DFT results

Ca2ScSbO6 [P21/c], (010) surface, 5.6 Å film | DFT-HSE06 | calculated smallest direct gap 4.146 eV
GaSeF [#58] | GW (G₀W₀@r²SCAN) | calculated smallest direct gap 4.496 eV
M-YTaO4 | HSEsol | calculated smallest direct gap 5.835 eV; vs experiment: optical gap 5.0 eV (single crystal, absorption edge from Tauc plots of polarized transmittance)
Ca4PbTe5(100) surface [#139], 9.0 Å slab | DFT (LDA) | calculated smallest direct gap 1.149 eV